{"formula": "Ni3Si", "sg": "Pm-3m", "xc": "SevenNet-l3i5 (machine-learned potential)", "volume per atom [A^3/atom]": 10.7}
{"formula": "copper aluminum ditelluride", "sg": "I-42d, No. 122", "xc": "GGA-PBE", "volume per atom [A^3/atom]": 28.1}
{"formula": "Sn4Pb2Se3Te3", "sg": "P2/m", "case": "at 4 GPa", "xc": "GGA-PBEsol", "volume per atom [A^3/atom]": 27.4}
{"formula": "CuCrHfSe4", "sg": "P2/m, No. 10", "case": "[001] axis strained uniaxially by +2%", "xc": "PET-OMat-S (machine-learned potential)", "volume per atom [A^3/atom]": 21.1}
{"formula": "ω-tungsten diboride", "xc": "SevenNet-0 (machine-learned potential)", "volume per atom [A^3/atom]": 9.3, "experiment": "volume = 8.91 Å³/atom (diffraction)"}
{"formula": "lead titanate", "sg": "Pm-3m, No. 221", "case": "external pressure of 8 GPa", "xc": "PBEsol+U", "volume per atom [A^3/atom]": 11.8, "experiment": "PbTiO3 (P4mm) at ambient pressure: volume = 12.68 Å³/atom (298 K, diffraction)"}
{"formula": "Ga3Al5As8", "sg": "P3m1", "xc": "r²SCAN", "volume per atom [A^3/atom]": 22.8}
{"formula": "NbWCN", "sg": "Pmma, No. 51", "case": "under biaxial strain of -3% in the (001) plane", "xc": "r²SCAN", "volume per atom [A^3/atom]": 10.1}
{"formula": "Mg2ZnO3", "sg": "Pmmm, No. 47", "case": "external pressure of 3 GPa", "xc": "vdW-DF-C09", "volume per atom [A^3/atom]": 9.4}
{"formula": "Ga2Al2N3Sb", "sg": "Pm", "xc": "LDA", "volume per atom [A^3/atom]": 14.3}
{"formula": "In3AlN4", "sg": "Cm", "xc": "TPSS", "volume per atom [A^3/atom]": 14.5}
{"formula": "AuCrO2", "sg": "C2/m", "xc": "LDA", "volume per atom [A^3/atom]": 11.1}
{"formula": "MgCu2", "sg": "I4/mmm, No. 139", "case": "[100] axis strained uniaxially by +1.5%", "xc": "GGA-PBE", "volume per atom [A^3/atom]": 14.4, "experiment": "unstrained MgCu2 (Fd-3m): volume = 14.42 Å³/atom (diffraction)"}
{"formula": "Ba2TiNbO6", "sg": "P4/mmm, No. 123", "case": "under biaxial strain of +2% in the (001) plane", "xc": "GGA-PBE", "volume per atom [A^3/atom]": 13.9}
{"formula": "Fe2Mn", "sg": "I4/mmm, No. 139", "xc": "GGA-PBEsol", "remark": "doubtful", "volume per atom [A^3/atom]": 10.4}
{"formula": "cesium hexafluoronickelate(IV)", "sg": "Fm-3m, No. 225", "xc": "MACE-MPA-0 (machine-learned potential)", "volume per atom [A^3/atom]": 22.2}
{"formula": "Pb2SnHfO6", "sg": "R3m", "xc": "GGA-PBE", "volume per atom [A^3/atom]": 14.5}
{"formula": "NbWS4", "sg": "Cm, No. 8", "case": "under biaxial strain of +2% in the (100) plane", "xc": "r2SCAN+D3(BJ)", "volume per atom [A^3/atom]": 19.1}
{"formula": "Zr2N2O", "sg": "I4/mmm", "xc": "GGA-PBEsol", "volume per atom [A^3/atom]": 17.6}
{"formula": "ordered GeS0.5Te0.5", "sg": "P4/mmm, No. 123", "xc": "GGA-PBE", "volume per atom [A^3/atom]": 23.8}
{"formula": "Ag2YInS4", "sg": "I-4", "xc": "revPBE", "volume per atom [A^3/atom]": 27.0}
{"formula": "Cd2PCl", "sg": "R-3m, No. 166", "xc": "AM05", "volume per atom [A^3/atom]": 21.9}
{"formula": "Yb2SO", "sg": "P4/mmm", "case": "-1% biaxial strain in the (001) plane", "xc": "GGA-PBE", "remark": "doubtful", "volume per atom [A^3/atom]": 17.8}
{"formula": "Li2AsCl", "sg": "P-6m2", "case": "at 6 GPa", "xc": "PET-OMAD-S (machine-learned potential)", "volume per atom [A^3/atom]": 15.6}
{"formula": "cubic perovskite rubidium zinc fluoride", "sg": "Pm-3m, No. 221", "case": "under biaxial strain of +1.5% in the (111) plane", "xc": "SevenNet-l3i5 (machine-learned potential)", "volume per atom [A^3/atom]": 14.9, "experiment": "unstrained RbZnF3 (P63/mmc): volume = 14.50 Å³/atom (diffraction)"}
{"formula": "VCrH", "sg": "Cm, No. 8", "xc": "GGA-PBE", "volume per atom [A^3/atom]": 9.0}
{"formula": "PdNiSi2", "sg": "Pmm2, No. 25", "case": "[001] axis strained uniaxially by -2.25%", "xc": "GGA-PBE", "volume per atom [A^3/atom]": 13.1}
{"formula": "cesium fluoride", "sg": "P63/mmc, No. 194", "xc": "GGA-PBEsol", "volume per atom [A^3/atom]": 31.8, "experiment": "CsF (Fm-3m): volume = 27.11 Å³/atom (diffraction)"}
{"formula": "ordered GaP0.75Sb0.25", "sg": "Amm2, No. 38", "xc": "r²SCAN", "volume per atom [A^3/atom]": 22.2}
{"formula": "KFeNiF5", "sg": "Imma, No. 74", "xc": "PBE+U", "volume per atom [A^3/atom]": 15.6}
{"formula": "TiNbCo3Al3", "sg": "P-4m2, No. 115", "xc": "PET-OMat-S (machine-learned potential)", "volume per atom [A^3/atom]": 13.7}
{"formula": "CsScCl4", "sg": "R-3m, No. 166", "xc": "SevenNet-l3i5 (machine-learned potential)", "volume per atom [A^3/atom]": 30.9}